DFT results

With DFT-PBEsol, we obtain for the (010) face of AgCuS (Cmcm, No. 63) (10.1 Å thick) an ionization energy of 4.86 eV.
With optB88-vdW, we obtain for the (112̄0) face of Al₂GaP₂As (P3m1, No. 156) (3.9 Å thick) an ionization energy of 5.99 eV.
With PW91, we obtain for the (100) surface of Pb5S4Se (C2/m) (12.3 Å film) an ionization energy of 4.85 eV.
Calculations on a two-dimensional crystal of Pt₂Pd₂Se₄Te₃S with DFT-PBE (remark: doubtful) yield an ionization energy of 5.15 eV.
Calculations on a two-dimensional crystal of In₂SeS (R3m, No. 160) (3L) with HSE06@PBE (remark: doubtful) yield an ionization energy of 6.37 eV.
Calculations on the (112̄0) face of MgZnSe₂ (R3m, No. 160) (4.1 Å thick) with HSE06@PBE yield an ionization energy of 6.77 eV.
Calculations on a sheet of CdCl2-type NiCl2 (R-3m) (1 layer) with r²SCAN0 yield an ionization energy of 8.97 eV.
Calculations on the (100) face of GeSiO₄ (Cmmm, No. 65) (9.1 Å thick) with PBE+D3(BJ) yield an ionization energy of 7.67 eV.
Calculations on the (010) surface of Mg2Cd3SeTe4 (Cm) (6.9 Å film) with DFT-PBE yield an ionization energy of 5.52 eV.
Calculations on the (110) face of B2 CsI (15.9 Å thick) with PBE0@PBE yield an ionization energy of 6.03 eV. Experimentally, CsI (Pm-3m) has an ionisation energy of 6.4 eV (photoemission threshold).
Calculations on the (001) face of rutile TiO₂ (5.9 Å thick) with DFT-r2SCAN yield an ionization energy of 7.15 eV. In the lab, the (001) surface of TiO2 (P42/mnm) shows an ionisation energy of 7.36 eV (single crystal, (001) face, photoelectron spectroscopy).
With MS2, we obtain for the (0001) face of SnO₂ (P3₂21, No. 154) (10.4 Å thick) an ionization energy of 7.54 eV. Experiment gives SnO2 (P42/mnm) an ionisation energy of 7.9 eV.
Calculations on the (11-20) surface of Zn2SSe (P3m1) (3.9 Å film) with DFT-r2SCAN yield an ionization energy of 6.43 eV.
Calculations on the (10-10) surface of Li2HfF6 (P-31m) (17.2 Å film) with DFT-PBE yield an ionization energy of 8.65 eV.
With PBE+D3(BJ), we obtain for the (110) surface of zinc-blende GaP (F-43m) (13.5 Å film) an ionization energy of 5.30 eV. When it is measured, the ionisation energy is 6.01 eV ((110) face).
Calculations on the (11-20) surface of KBiS2 (R-3m) (8.2 Å film) with r²SCAN+rVV10 yield an ionization energy of 4.60 eV.
Calculations on the (001) surface of SrZrO3 (Pnma) (8.6 Å film) with DFT-PBEsol yield an ionization energy of 5.83 eV.
With DFT-PBEsol, we obtain for a sheet of Al5InTe3Se3 (remark: doubtful) an ionization energy of 5.73 eV.
With DFT-PBEsol, we obtain for the (112̄0) face of Cu₂InAlO₄ (R3̄m, No. 166) (7.7 Å thick) an ionization energy of 4.51 eV.
With DFT (LDA), we obtain for the (010) face of Cu₂ClBr (Pmc2₁, No. 26) (6.6 Å thick) an ionization energy of 5.27 eV.
Calculations on the (112̄0) face of In₅P₂As₃ (R3m, No. 160) (6.5 Å thick) with PBE+D3(BJ) yield an ionization energy of 4.93 eV.
With DFT-PBEsol, we obtain for the (110) face of Ge₂Sb₂Te₅ (P1̄, No. 2) (10.1 Å thick) an ionization energy of 4.70 eV.
Calculations on the (100) face of ZrO₂ (P4₂/nmc, No. 137) (7.2 Å thick) with vdW-DF-cx yield an ionization energy of 5.98 eV.
Calculations on the (112̄0) face of Ga₃SbAs₂ (P3m1, No. 156) (4.2 Å thick) with HSEsol yield an ionization energy of 5.55 eV.
Calculations on a sheet of Ga4SeS3 (Cm) (1 layer) with r²SCAN+D3(BJ) (remark: doubtful) yield an ionization energy of 6.37 eV.
Calculations on the (010) face of Sc₂GeHfO₇ (Cm, No. 8) (13.2 Å thick) with HSEsol yield an ionization energy of 7.80 eV.
Calculations on the (001) face of alpha-cristobalite GeO₂ (5.4 Å thick) with DFT-PBEsol yield an ionization energy of 8.09 eV.
Calculations on a two-dimensional crystal of W₄S₇Te (Cm, No. 8) (2L) with HSE06@PBE (remark: doubtful) yield an ionization energy of 5.81 eV.
Calculations on a two-dimensional crystal of 2H-WSSe (P6₃mc, No. 186) (2L) with rev-vdW-DF2 (remark: doubtful) yield an ionization energy of 4.42 eV.
Calculations on a two-dimensional crystal of γ-GaSe (R3m, No. 160) (1 layer thick) with PBE+D3(BJ) yield an ionization energy of 5.84 eV. When GaSe (phase not stated) is measured, the ionisation energy is 5.4 eV.
Calculations on the (110) face of SnS₂ (I4̄2d, No. 122) (7.8 Å thick) with WC yield an ionization energy of 6.37 eV. In experiments on SnS2 (P-3m1), the ionisation energy is 6.44 eV (single crystal, 300 K, slight surface contamination, possible band bending, XPS).
With PBE+D3, we obtain for the (10-10) surface of 2H-SiC (P63mc) (13.4 Å film, hydrogen-capped) an ionization energy of 4.93 eV.